Formula; Symmetry; System; Functional; Atomic volume [Å³ per atom]; experimental value
hexagonal diamond tin; -; -; r2SCAN; 35; Sn (I41/amd): volume 27.05 Å³/atom (diffraction)
Sr3Ru2O7; I4/mmm; -1% uniaxial strain along [100]; PBE; 13; unstrained Sr3Ru2O7 (I4/mmm): volume 12.96 Å³/atom (diffraction)
TiVO₄; P4̄2₁m, No. 113; -; PET-OMat-S (machine-learned potential); 10; -
Zn₄S₃O; P3m1, No. 156; (0001) plane strained biaxially by +1%; PBEsol; 17; -
ordered Sc₀.₅In₀.₅N; R3̄m, No. 166; -; PBE; 12; -
MgCuW₂O₈; P2, No. 3; -; PBE; 11; -
ordered PbS₀.₂₅Se₀.₅Te₀.₂₅; R3m, No. 160; (0001) plane strained biaxially by -0.5%; GFN1-xTB (tight binding); 26; -
AgCoO₂ (silver cobalt oxide); R3̄m, No. 166; -; PBE; 11; -
Mg3CdZn4O8; Pm; -2% uniaxial strain along [001]; PBEsol; 12; -
MnCoFe₆; Pmm2, No. 25; at 12 GPa; PBE; 10; -
NaLaHf₂O₆; P4/mmm, No. 123; at 6 GPa; MACE-MPA-0 (machine-learned potential); 13; -
ordered Tl₃Si₀.₅Ge₀.₅F₇; Cmmm, No. 65; at 3 GPa; SevenNet-0 (machine-learned potential); 16; -